First-principles data

With WC, we obtain for monoclinic MgV₂O₆ (magnesium metavanadate) (C2/m) (remark: doubtful: it includes the strain energy of another functional's geometry) an E_form of -2.49 eV/atom. Measurements on it find a formation enthalpy of -2200 kJ/mol (298 K, Kubaschewski's thermochemical tables).
Calculations on orthorhombic Be₃ZnSeTe₃ (Pmm2) with HSE06 yield an E_form of -0.58 eV/atom.
Calculations on orthorhombic Zr₂Ir₂SiGe (Pmn2₁) with rev-vdW-DF2 yield an E_form of -1.01 eV/atom.
Calculations on tetragonal Ti₂Pt₂InBi (I4̄2d) with rMS-RPBEl (remark: doubtful: it includes the strain energy of another functional's geometry) yield an E_form of -0.68 eV/atom.
With HSE06, we obtain for orthorhombic KNaPdAs₂ (Cmcm) an E_form of -0.63 eV/atom.
Calculations on Ag7Cu2 (C2/m) with MS0 (remark: doubtful: it includes the strain energy of another functional's geometry) yield an E_form of 0.05 eV/atom.
With PET-OMat-S (machine-learned potential), we obtain for orthorhombic BaSr₃Mg₄Ag₄ (Amm2) an E_form of -0.24 eV/atom.
With r2SCAN+SOC, we obtain for Cs2TaBr2Cl2I2 (Fmmm) an E_form of -1.62 eV/atom.
With r2SCAN, we obtain for Ba2Zn (I4/mcm) an E_form of -0.09 eV/atom.
With PBEsol, we obtain for In4GaAsSb4 (I-4m2) an E_form of -0.09 eV/atom.
With r2SCAN, we obtain for monoclinic SrAsO₃ (C2/m) an E_form of -2.09 eV/atom.
With r2SCAN+rVV10, we obtain for trigonal Pt₇Pd₂ (P3̄1m) an E_form of -0.02 eV/atom.